DFT results

formula	symmetry	case	method	remark	result	observed
orthorhombic Sr2OCl2	Cmmm	-	LAK	doubtful	hole mass (harmonic mean over directions) 2.400 m_e	-
orthorhombic GeS	Cmcm	-	rev-vdW-DF2	-	hole mass (harmonic mean over directions) 0.133 m_e	GeS (orthorhombic layered, Pnma): hole mass 2.44 m_e (along c, 77 K, ARPES)
monoclinic In2ScAlN4	Cm	uniaxial [100] strain of +2%, laterally clamped	DFT-r2SCAN	-	hole mass (harmonic mean over directions) 1.456 m_e; energy relative to the unstrained cell 3.918 meV/atom; uniaxial stress, positive in tension 4.771 GPa	-
trigonal ordered MoSe0.5Te1.5	P3m1	-	rev-vdW-DF2	-	hole mass (harmonic mean over directions) 1.767 m_e	-
demicheleite-(Br) (BiSBr)	Pnma	uniaxial [001] strain of +2.4%, laterally clamped	PBE+D3(BJ)	doubtful	hole mass (harmonic mean over directions) 1.087 m_e	-
β-Si3N4	-	-	GFN1-xTB (tight binding)	-	hole mass (harmonic mean over directions) 1.685 m_e	-
rhombohedral ordered RuGe0.25Si0.75	R3	-	DFT-r2SCAN	doubtful: the gap is so narrow that the bands may be inverted	hole mass (harmonic mean over directions) 1.337 m_e	-
rhombohedral GaS	R3m	at the lattice parameters of GaSe	MS2	-	hole mass (harmonic mean over directions) 0.638 m_e	-
hexagonal LiO	-	+1.5% equibiaxial strain in (0001)	DFT-r2SCAN	doubtful	hole mass (harmonic mean over directions) 2.857 m_e	-
trigonal TiO2	P3221	-2.4% equibiaxial strain in (11-20)	GFN1-xTB (tight binding)	doubtful	hole mass (harmonic mean over directions) 3.472 m_e	unstrained TiO2 (anatase, I41/amd): hole mass 0.8 m_e (298 K)
hexagonal In2GaAlO6	P-6m2	-2% equibiaxial strain in (11-20)	DFT (LDA)	doubtful	hole mass (harmonic mean over directions) 1.769 m_e	-
monoclinic ordered Al0.25Ga0.75N	Pc	-	DFT-PBE	-	hole mass (harmonic mean over directions) 0.491 m_e	-
tetragonal H4ScNF4	I4/mcm	-	DFT (LDA)	doubtful	hole mass (harmonic mean over directions) 1.562 m_e	-
triclinic In2GaAl3P2N4	P1	-	rev-vdW-DF2	-	hole mass (harmonic mean over directions) 0.660 m_e	-
monoclinic Sc2TaNbO8	P2	shear strain of +6.75% between the [010] and [100] directions	optB88-vdW	doubtful	hole mass (harmonic mean over directions) 3.465 m_e	-
SnSSe	-	sheet	rev-vdW-DF2	-	hole mass (harmonic mean over directions) 0.383 m_e	-
monoclinic Cd3HgZn2S6	Cm	-1.2% axial strain in the [100] direction	RPBE	-	hole mass (harmonic mean over directions) 0.424 m_e	-
Li6MoO6	R-3	-	DFT-r2SCAN	doubtful	hole mass (harmonic mean over directions) 1.126 m_e	-
hexagonal PbSrHf2O6	P-6m2	at the lattice parameters of PbSrPt2O6	DFT-r2SCAN	doubtful	hole mass (harmonic mean over directions) 1.411 m_e	-
GaB5N6	P-62m	-2.4% biaxial strain in the (11-20) plane	DFT (LDA)	-	hole mass (harmonic mean over directions) 0.920 m_e	-
monoclinic ordered WSe1.75Te0.25	Cm	+1.2% equibiaxial strain in (100)	GFN1-xTB (tight binding)	-	hole mass (harmonic mean over directions) 0.807 m_e; energy relative to the unstrained cell 3.115 meV/atom; mean in-plane stress, positive in tension 2.169 GPa	-
rhombohedral MgZn3S3Se	R3m	+1.5% axial strain in the [1-100] direction	DFT-PBEsol	-	hole mass (harmonic mean over directions) 0.378 m_e; energy relative to the unstrained cell 1.067 meV/atom; uniaxial stress, positive in tension 1.190 GPa	-
ScIn2GaO6	R3	-	DFT-PBE	doubtful	hole mass (harmonic mean over directions) 1.650 m_e	-
trigonal ordered AlP0.5As0.5	P3m1	shear strain of +1.2% between the [1-100] and [0001] directions	DFT (LDA)	-	hole mass (harmonic mean over directions) 0.333 m_e; energy relative to the unstrained cell 0.342 meV/atom; shear stress 0.431 GPa	-